Computed values

According to MACE-MPA-0+D3(BJ) (machine-learned potential), K2HgGeSe4 (space group I-42m) has a G_Hill of 10.18 GPa, an isotropic Young's modulus in the Voigt–Reuss–Hill (VRH) scheme of 26.99 GPa, an elastic constant C11 of 39.46 GPa, an elastic constant C12 of 18.33 GPa, an elastic constant C13 of 11.39 GPa and an elastic constant C33 of 75.05 GPa.

According to MACE-MPA-0 (machine-learned potential), Ni3InSn2 intermetallic (space group P6/mmm) has a G_Hill of 53.67 GPa, an isotropic Young's modulus in the Voigt–Reuss–Hill (VRH) scheme of 137.1 GPa, an elastic constant C11 of 169.1 GPa, an elastic constant C12 of 71.98 GPa, an elastic constant C13 of 57.37 GPa and an elastic constant C33 of 213.5 GPa.

According to SevenNet-0 (machine-learned potential), Cd3ZnS2Te2 (space group P3m1) has a G_Hill of 11.44 GPa, an isotropic Young's modulus in the Voigt–Reuss–Hill (VRH) scheme of 31.39 GPa, an elastic constant C11 of 56.60 GPa, an elastic constant C12 of 33.72 GPa, an elastic constant C13 of 30.10 GPa and an elastic constant C33 of 66.31 GPa.

According to PET-OMat-S (machine-learned potential), NiTe5 (space group Cmmm) has a G_Hill of 9.10 GPa, an isotropic Young's modulus in the Voigt–Reuss–Hill (VRH) scheme of 23.30 GPa, a Poisson's ratio (Voigt–Reuss–Hill average) of 0.280, a speed of sound (longitudinal, polycrystalline) of 2.199 km s⁻¹, a speed of sound (shear waves, polycrystal) of 1.215 km s⁻¹ and an elastic-constant Debye temperature TD of 127.9 K.

At the PET-OMAD-S (machine-learned potential) level, In2GaBP4 (space group I-42m) shows a G_Hill of 41.96 GPa, an isotropic Young's modulus in the Voigt–Reuss–Hill (VRH) scheme of 107.8 GPa, an elastic constant C11 of 117.3 GPa, an elastic constant C12 of 64.89 GPa, an elastic constant C13 of 63.03 GPa and an elastic constant C33 of 132.7 GPa.

At the MACE-MPA-0+D3(BJ) (machine-learned potential) level, LaSeH (space group P-6m2) shows a G_Hill of 54.71 GPa, an isotropic Young's modulus in the Voigt–Reuss–Hill (VRH) scheme of 134.3 GPa, an elastic constant C11 of 155.4 GPa, an elastic constant C12 of 59.14 GPa, an elastic constant C13 of 38.37 GPa and an elastic constant C33 of 157.5 GPa.

According to SevenNet-0 (machine-learned potential), Nb3Ni2AgAl15 intermetallic (space group Cm) has a G_Hill of 18.66 GPa, an isotropic Young's modulus in the Voigt–Reuss–Hill (VRH) scheme of 53.11 GPa, a Poisson's ratio (Voigt–Reuss–Hill average) of 0.423, a speed of sound (longitudinal, polycrystalline) of 5.558 km s⁻¹, a speed of sound (shear waves, polycrystal) of 2.032 km s⁻¹ and an elastic-constant Debye temperature TD of 273.2 K.

At the PET-OMat-S (machine-learned potential) level, Zr4SnC2Sb (space group P-6m2) shows a G_Hill of 69.46 GPa, an isotropic Young's modulus in the Voigt–Reuss–Hill (VRH) scheme of 176.3 GPa, an elastic constant C11 of 205.9 GPa, an elastic constant C12 of 81.95 GPa, an elastic constant C13 of 89.15 GPa and an elastic constant C33 of 213.5 GPa.

At the MACE-MPA-0 (machine-learned potential) level, YRu2BP (space group Cmcm) shows a G_Hill of 65.18 GPa, an isotropic Young's modulus in the Voigt–Reuss–Hill (VRH) scheme of 174.3 GPa, a Poisson's ratio (Voigt–Reuss–Hill average) of 0.337, a speed of sound (longitudinal, polycrystalline) of 6.022 km s⁻¹, a speed of sound (shear waves, polycrystal) of 2.986 km s⁻¹ and an elastic-constant Debye temperature TD of 403.5 K.

According to MACE-MPA-0 (machine-learned potential), cesium tetrabromomanganate (space group I4/mmm) (remark: not the ground state) has a G_Hill of 5.36 GPa, an isotropic Young's modulus in the Voigt–Reuss–Hill (VRH) scheme of 12.80 GPa, an elastic constant C11 of 21.16 GPa, an elastic constant C12 of 4.29 GPa, an elastic constant C13 of 2.73 GPa and an elastic constant C33 of 8.05 GPa.

According to PET-OMat-S (machine-learned potential), Nb3Rh intermetallic (space group Cmcm) has a G_Hill of 50.25 GPa, an isotropic Young's modulus in the Voigt–Reuss–Hill (VRH) scheme of 138.5 GPa, a Poisson's ratio (Voigt–Reuss–Hill average) of 0.378, a speed of sound (longitudinal, polycrystalline) of 5.269 km s⁻¹, a speed of sound (shear waves, polycrystal) of 2.334 km s⁻¹ and an elastic-constant Debye temperature TD of 304.0 K.

According to MACE-MPA-0 (machine-learned potential), HfTiAu2Cu2In2 (space group I-4) has a G_Hill of 22.20 GPa, an isotropic Young's modulus in the Voigt–Reuss–Hill (VRH) scheme of 61.68 GPa, an elastic constant C11 of 115.3 GPa, an elastic constant C12 of 67.68 GPa, an elastic constant C13 of 90.60 GPa and an elastic constant C33 of 116.0 GPa.

According to MACE-MPA-0 (machine-learned potential), the scandium bismuth gallium oxide ScBiGa2O6 (space group P-3) has a G_Hill of 65.35 GPa, an isotropic Young's modulus in the Voigt–Reuss–Hill (VRH) scheme of 171.8 GPa, an elastic constant C11 of 210.9 GPa, an elastic constant C12 of 115.3 GPa, an elastic constant C13 of 122.0 GPa and an elastic constant C33 of 260.1 GPa.

At the EAM (force field) level, Co4AgFe intermetallic (space group Pmm2) shows a G_Hill of 41.11 GPa, an isotropic Young's modulus in the Voigt–Reuss–Hill (VRH) scheme of 112.7 GPa, a Poisson's ratio (Voigt–Reuss–Hill average) of 0.371, a speed of sound (longitudinal, polycrystalline) of 4.740 km s⁻¹, a speed of sound (shear waves, polycrystal) of 2.145 km s⁻¹ and an elastic-constant Debye temperature TD of 311.3 K.

At the MEAM (force field) level, Mn5FeCo4 intermetallic (space group P4/mmm) shows a G_Hill of 37.58 GPa, an isotropic Young's modulus in the Voigt–Reuss–Hill (VRH) scheme of 105.1 GPa, an elastic constant C11 of 180.6 GPa, an elastic constant C12 of 173.6 GPa, an elastic constant C13 of 160.1 GPa and an elastic constant C33 of 204.1 GPa.

According to PBEsol, CuC4N6 (space group P42/mnm) (on the lattice of MnC4N6) has a G_Hill of 8.27 GPa, an isotropic Young's modulus in the Voigt–Reuss–Hill (VRH) scheme of 21.20 GPa, an elastic constant C11 of 5.69 GPa, an elastic constant C12 of 5.16 GPa, an elastic constant C13 of 10.75 GPa and an elastic constant C33 of 179.1 GPa.

According to PET-MAD-S 1.6 (machine-learned potential), the potassium rubidium copper bromide KRb5Cu2Br4 (space group C2/m) (at the lattice parameters of KRb5Au2Br4) has a G_Hill of 6.29 GPa, an isotropic Young's modulus in the Voigt–Reuss–Hill (VRH) scheme of 15.90 GPa, a Poisson's ratio (Voigt–Reuss–Hill average) of 0.263, a speed of sound (longitudinal, polycrystalline) of 2.517 km s⁻¹, a speed of sound (shear waves, polycrystal) of 1.426 km s⁻¹ and an elastic-constant Debye temperature TD of 137.1 K.

At the PET-MAD-S 1.6+D3(BJ) (machine-learned potential) level, Zr2PtS4Se2 (space group Cm) shows a G_Hill of 21.43 GPa, an isotropic Young's modulus in the Voigt–Reuss–Hill (VRH) scheme of 53.88 GPa and a Poisson's ratio (Voigt–Reuss–Hill average) of 0.257.

According to PET-OMat-S (machine-learned potential), Ti2MnAu9 (space group P4/mmm) has a G_Hill of 11.25 GPa, an isotropic Young's modulus in the Voigt–Reuss–Hill (VRH) scheme of 32.70 GPa, an elastic constant C11 of 128.1 GPa, an elastic constant C12 of 110.8 GPa, an elastic constant C13 of 108.2 GPa and an elastic constant C33 of 133.8 GPa.

According to SevenNet-0 (machine-learned potential), Sc2CoAgAl4 (space group Amm2) has a G_Hill of 23.62 GPa, an isotropic Young's modulus in the Voigt–Reuss–Hill (VRH) scheme of 65.59 GPa, a Poisson's ratio (Voigt–Reuss–Hill average) of 0.389, a speed of sound (longitudinal, polycrystalline) of 5.416 km s⁻¹, a speed of sound (shear waves, polycrystal) of 2.313 km s⁻¹ and an elastic-constant Debye temperature TD of 301.9 K.

According to PBEsol, the potassium zinc selenide K2ZnSe2 (space group Ibam) has a G_Hill of 10.84 GPa, an isotropic Young's modulus in the Voigt–Reuss–Hill (VRH) scheme of 28.22 GPa, a Poisson's ratio (Voigt–Reuss–Hill average) of 0.301, a speed of sound (longitudinal, polycrystalline) of 3.308 km s⁻¹ and a speed of sound (shear waves, polycrystal) of 1.763 km s⁻¹.

According to PET-OMat-S (machine-learned potential), OsCoSn4 intermetallic (space group I422) has a G_Hill of 51.64 GPa, an isotropic Young's modulus in the Voigt–Reuss–Hill (VRH) scheme of 135.1 GPa, an elastic constant C11 of 195.5 GPa, an elastic constant C12 of 64.11 GPa, an elastic constant C13 of 90.84 GPa and an elastic constant C33 of 175.3 GPa.

At the EAM (force field) level, Ti2Ni5 intermetallic (space group R-3m) shows a G_Hill of 39.03 GPa, an isotropic Young's modulus in the Voigt–Reuss–Hill (VRH) scheme of 104.2 GPa, an elastic constant C11 of 157.4 GPa, an elastic constant C12 of 68.81 GPa, an elastic constant C13 of 69.19 GPa and an elastic constant C33 of 235.9 GPa.

According to MACE-MPA-0+D3(BJ) (machine-learned potential), carbon dioxide phase III has a G_Hill of 3.63 GPa, an isotropic Young's modulus in the Voigt–Reuss–Hill (VRH) scheme of 9.75 GPa, an energy per atom referenced to the Pnma structure of -8.80 meV per atom and a Poisson's ratio (Voigt–Reuss–Hill average) of 0.345. When CO2 (Pa-3) is measured, the Poisson's ratio is 0.26 (80 K). When CO2 (solid, Pa-3) is measured, the Young's modulus is 13.12 GPa (80 K).